With PW91, we obtain for Ni2GeSi (P21/m) a calculated band gap of 0.00 eV.

Calculations on K4SnI6 (Pbam) with GGA-PBE yield a calculated band gap of 2.60 eV.

With LDA, we obtain for the (100) surface of Ga2Al3P3As2 (Imm2) (5.9 Å film) a calculated band gap of 0.40 eV.

With HSE06@PBE, we obtain for a 2D form of HfSSe (C2/m) (2 ML) a calculated band gap of 1.63 eV.

With LDA, we obtain for a thin film exposing the (10-10) face of platinum ditelluride (film thickness ~14 Å) a calculated band gap of 0.00 eV.

With HSE06@PBE, we obtain for a 2D form of Sn2S3Se (Cm) (1-layer slab) a calculated band gap of 1.86 eV.

Calculations on the (10-10) surface plane of CdZnS2 (P6_3mc) (3.5 Å thick film) with GGA-PBE yield a calculated band gap of 2.00 eV.

Calculations on a 2D form of Bi3SbSe2Te4 (Pm) (1-layer slab) with PBE+D3(BJ) yield a calculated band gap of 0.84 eV.

With HSE06@PBE, we obtain for the (11-20) surface plane of CuPt-ordered InGaP2 (R3m) (6.0 Å thick film) a calculated band gap of 1.09 eV. In experiments on bulk Ga0.5In0.5P (CuPt-ordered, R3m), the band gap is 1.85 eV (298 K, ordered alloy, smallest gap observed).

With GGA-PBE, we obtain for the (11-20) surface plane of Ga2NAs (R3m) (7.2 Å thick film) a calculated band gap of 0.53 eV.

Calculations on a 2D form of boron phosphide (P6_3/mmc) (2 ML) with SCAN yield a calculated band gap of 0.74 eV. When bulk BP (F-43m) is measured, the band gap is 2.2 eV (powder, optical spectroscopy).

With LDA, we obtain for Ge2Sb2SeS4 (Cm) a calculated band gap of 0.00 eV.

With HSE, we obtain for galena (lead sulphide) a calculated band gap of 0.94 eV. When it is measured, the band gap is 0.41 eV (direct).

With PBE0@PBE, we obtain for YTeF (P4/nmm) a calculated band gap of 1.92 eV.

With GGA-PBE, we obtain for the (100) surface plane of PdNiSi2 (Pmn2_1) (3.4 Å thick film) a calculated band gap of 0.00 eV.

With LDA, we obtain for the (001) surface plane of SiGe (Pmma) (H-terminated 16.6 Å slab) a calculated band gap of 0.70 eV. Experiment gives Si0.5Ge0.5 (alloy, amorphous) an optical gap of 1.43 eV (film, hydrogenated a-Si,Ge:H, about 50 at.% Ge, magnetron sputtered, Tauc plot).

With PBEsol+D3(BJ), we obtain for Rb2O6IBr (R3m) a calculated band gap of 2.81 eV.

With PBE+D3(BJ), we obtain for a sheet of rhombohedral BiI3 (R-3) (3 layers) a calculated band gap of 2.42 eV. As measured, BiI3 (6-layer polytype, R-3) has a band gap of 2.8 eV (film, 1 layer, scanning tunnelling spectroscopy).

With PBE+D3(BJ), we obtain for LiCuHf2Se5 (Cmcm) a calculated band gap of 0.33 eV.

Calculations on 2H-MoTe2 (P63/mmc) with HSE06@PBE yield a calculated band gap of 1.06 eV. In experiments on it, the band gap is 1.0 eV (2H).

Calculations on a 2D form of In2SeS (P6_3mc) (2 ML) with LDA yield a calculated band gap of 0.98 eV.

With r²SCAN, we obtain for PtPd3Ge4 (Cmc2_1) a calculated band gap of 0.00 eV.

Calculations on the (10-10) surface plane of WTiC2 (R-3m) (4.4 Å thick film) with LDA yield a calculated band gap of 0.00 eV.

With r²SCAN, we obtain for the (11-20) surface plane of AuAlTe2 (P3m1) (8.8 Å thick film) a calculated band gap of 1.37 eV.

Calculations on NaAg2Cu3Cl6 (P31m) with HSE yield a calculated band gap of 2.35 eV.

Calculations on HfWO4 (P2_1) with GGA-PBE yield a calculated band gap of 0.00 eV.

Calculations on Ga2Al3As5 (R3m) with GGA-PBE yield a calculated band gap of 0.86 eV.

Calculations on the (100) surface plane of SnSiO4 (Pmn2_1) (7.5 Å thick film) with GGA-PBEsol (remark: doubtful: the cell's symmetry or starting geometry may have kept it from a lower structure) yield a calculated band gap of 0.25 eV.

With HSE, we obtain for CdMnTe2 (P3m1) (remark: not the ground state) a calculated band gap of 1.71 eV. In the lab, CdMnTe2 (alloy, F-43m) shows a band gap of 2.1 eV (293 K, optical absorption edge).

Calculations on the (100) surface plane of Ag2Tl2AsCl (Pmn2_1) (6.9 Å thick film) with GGA-PBEsol yield a calculated band gap of 0.83 eV.

Calculations on the (001) surface of YNbO4 (P2/c) (5.3 Å film) with GGA-PBEsol yield a calculated band gap of 4.17 eV. In experiments on bulk YNbO4 (C2/c), the band gap is 4.1 eV.

Calculations on the (11-20) surface plane of InAlAsSb (P3m1) (8.5 Å thick film) with GGA-PBEsol yield a calculated band gap of 1.00 eV.